| Compound | Space group | Case | measured | Functional | Remark | Result |
|---|---|---|---|---|---|---|
| triclinic MnGe2O5 | P-1, No. 2 | with the lattice vectors of HgGe2O5 | - | DFT (r2SCAN) | - | CBM effective mass 0.28 m_0 |
| tetragonal URu2Si2 | I4/mmm, No. 139 | - | ordered moment 0.03 μB (for U, low temperature ordered moment) | hybrid DFT (HSE06) | not the ground state | N(E) within ~0.2 eV of EF 0.298 states/eV per atom; spin polarization near the Fermi level -21.17 %; largest on-site spin moment 2.337 Bohr magnetons |
| cubic perovskite BaRuO3 | Pm-3m | - | - | vdW-DF-C09 | - | N(E) within ~0.2 eV of EF 0.644 states/eV per atom; spin polarization near the Fermi level 4.99 %; largest on-site spin moment 0.936 Bohr magnetons |
| tetragonal CuPt4Ni3 | I4/mmm, No. 139 | - | - | DFT (PBEsol) | - | N(E) within ~0.2 eV of EF 1.338 states/eV per atom; spin polarization near the Fermi level -27.91 %; G_Hill 94.19 GPa; VRH Young's modulus 250.2 GPa; C11 345.6 GPa; C12 205.3 GPa |
| trigonal ordered In0.125Ga0.875Te0.25Se0.75 | P3m1, No. 156 | - | - | PET-OMAD-S+D3(BJ) (machine-learned potential) | - | V/N 24.6 Å³ per atom |
| GaSF | P3m1 | at 0.5 GPa | - | HSE06+D3 | - | a-axis length 3.635 Å; cell length c 5.036 Å; theoretical density 3.480 g/cc; mean distance to the closest neighbouring atom 1.935 Å; ΔV/V0 -1.677 % |
| monoclinic SnZrS2Se2 | C2/m, No. 12 | - | - | rev-vdW-DF2 | - | formation enthalpy -0.93 eV/atom |
| HfTiV2Ge2 | Cmcm | - | - | DFT (LDA) | - | computed band-gap energy 0.00 eV |
| rhombohedral SnSc2Se4 | R-3m, No. 166 | - | - | r2SCAN+rVV10 | - | directional harmonic mean hole mass ⟨1/mh*⟩⁻¹ 0.646 m_0 |
| monoclinic C8H32B6CrO2 | P21/c, No. 14 | pressure: 6 GPa | - | r2SCAN+SOC | not the ground state; doubtful: the run may have ended in a false, metastable or unconverged electronic or spin state | largest on-site spin moment 1.971 Bohr magnetons; highest atom-resolved orbital moment mL in absolute value 0.009 Bohr magnetons |
| Cr4BC | I422 | - | - | DFT (r2SCAN) | - | V/N 9.0 Å³ per atom |
| MgSc2O4 | Cmce | on the lattice of MgLu2O4 | - | r2SCAN0 | - | computed min. direct gap 5.998 eV |
| tetragonal La2Sc2In2O | I4/mmm, No. 139 | - | - | SevenNet-l3i5 (machine-learned potential) | without LO-TO splitting | maximum zone-center phonon frequency (no LO-TO splitting) 294 cm⁻¹ |
| orthorhombic Sn2Hg3Se2Te3 | Imm2, No. 44 | - | - | PET-OMAD-S (machine-learned potential) | - | V/N 26.6 Å³ per atom |
| ThCr2Si2-type LaCo2Si2 | I4/mmm | - | volume 16.27 Å³/atom (diffraction) | DFT (PBEsol) | - | V/N 15.6 Å³ per atom |
| tetragonal Sr2SiO4 | I4/mmm, No. 139 | - | - | hybrid DFT (HSE06) | - | computed band-gap energy 5.79 eV |
| trigonal RhSeBr | P3m1, No. 156 | - | - | r2SCAN+rVV10 | - | G_Hill 18.93 GPa; VRH Young's modulus 48.51 GPa; C11 116.9 GPa; C12 35.66 GPa; C13 18.62 GPa |
| Sc2Ge2O7 | C2/c | - | - | mBJ | doubtful | directional harmonic mean hole mass ⟨1/mh*⟩⁻¹ 3.903 m_0 |
| tetragonal Al2S2Se | I41md, No. 109 | - | - | DFT (r2SCAN) | - | computed band-gap energy 3.31 eV |
| Ti2Fe2Rh2ZnAl | P-4m2 | - | - | DFT (r2SCAN) | doubtful | formation enthalpy -0.53 eV/atom |
| trigonal NaZnCoH6 | P312, No. 149 | - | - | RPA@r2SCAN | doubtful: it includes the strain energy of another functional's geometry | formation enthalpy -0.06 eV/atom |
| orthorhombic KUCuS3 | Cmcm, No. 63 | +1% strain applied along the [001] axis | - | hybrid DFT (HSE06) | - | largest on-site spin moment 1.876 Bohr magnetons |
| B20 FeSi | - | under biaxial strain of -4.5% in the (110) plane, other dimensions fixed | - | DFT (r2SCAN) | - | lowest photon energy hν with α ≥ 10 μm⁻¹ 0.832 eV; reflectance at 589 nm 47.73 %; refractive index at a wavelength of 589 nm 4.481; extinction coefficient at 589 nm 2.062; refractive index at a wavelength of 193 nm 2.906; extinction coefficient at 193 nm 2.058 |
| rhombohedral CrCo3S6 | R-3, No. 148 | - | - | hybrid DFT (HSE06) | - | net magnetization 0.30 μB/atom |